compound & symmetry & system & method & remark & result & measured \\
\hline
rhombohedral In$_{2}$SeS & R3m, #160 & free-standing 2D crystal, 1-layer-thick film & HSE06@PBE & doubtful & E$_{vac}$ − E$_{CBM}$ 4.3 eV & - \\
anti-CdCl2-type Cs2O & R-3m & (11-20) surface, 4.1 Å film & r2SCAN & - & VBM depth below vacuum 2.0 eV & - \\
Hg3S2Se & Cm & - & PBEsol & - & separation of the closest pair of atoms 2.533 Å & - \\
altaite (lead(II) telluride) & - & (110) slab, 13.6 Å slab & revPBE & - & E$_{vac}$ − E$_{CBM}$ 3.9 eV & PbTe (Fm-3m): electron affinity 4.6 eV (photoemission) \\
B2 NiGa & Pm-3m, #221 & In$_{Ga}$ center, 1 out of 16 & PBE & - & mean density of states in a window of roughly ±0.4 eV centred on E$_{F}$ 0.473 states/eV per atom & - \\
orthorhombic ZrGeTe$_{4}$ & Cmc2$_{1}$, #36 & Bi$_{Te}$ center (site 1 of 4), 1 out of 24 & r2SCAN+D3(BJ) & doubtful & ΔE$_{sub}$ 1.0 eV & - \\
alpha-lithium metaborate & - & Cl$_{O}$ center (4-fold site), 1 out of 16 & LDA & - & computed width of the largest electronic gap close to E$_{F}$ 2.723 eV; computed occupied-unoccupied gap 0.713 eV & undoped LiBO2 (P21/c): optical gap 7.56 eV (vacuum-UV transmission cutoff) \\
alpha-germanium(IV) nitride & - & neutral V$_{N}$ center (site 2 of 4), 28-atom supercell & r2SCAN & - & net spin magnetisation per cell 1 Bohr magnetons; largest on-site spin moment 0.051 Bohr magnetons & - \\